Computed values

Crystal & Symmetry & Method & Result & measured \\
\hline
SrZnHf$_2$O$_6$ & R$\bar{3}$ & hybrid DFT (HSE06) & calculated least direct gap 5.81 eV & - \\
ordered In$_{0.5}$Ga$_{0.5}$N & P$\bar{4}$m2 & DFT (r2SCAN) & calculated least direct gap 0.64 eV & In0.5Ga0.5N (alloy, wurtzite, P63mc): band gap = 1.75 eV (film, 295 K, optical absorption) \\
Ca9Fe2N8 & C2/m & hybrid DFT (HSE06) & calculated least direct gap 0.37 eV & - \\
Be$_3$WN$_4$ & P$\bar{4}$3m & hybrid DFT (HSE06) & calculated least direct gap 4.51 eV; density 6.25 g/cm³; energy above competing phases 68 meV/atom & - \\
SrMn4S5 & R-3m & hybrid DFT (HSE06) & calculated least direct gap 2.97 eV & - \\
Mg2SnTe3 & P63/mmc & r²SCAN+rVV10 & calculated least direct gap 1.13 eV & - \\
RbAu(OH)$_4$ & C2/m & hybrid DFT (HSE06) & calculated least direct gap 4.13 eV & - \\
CaBeSi$_2$S$_6$ & P1 & hybrid DFT (HSE06) & calculated least direct gap 3.92 eV & - \\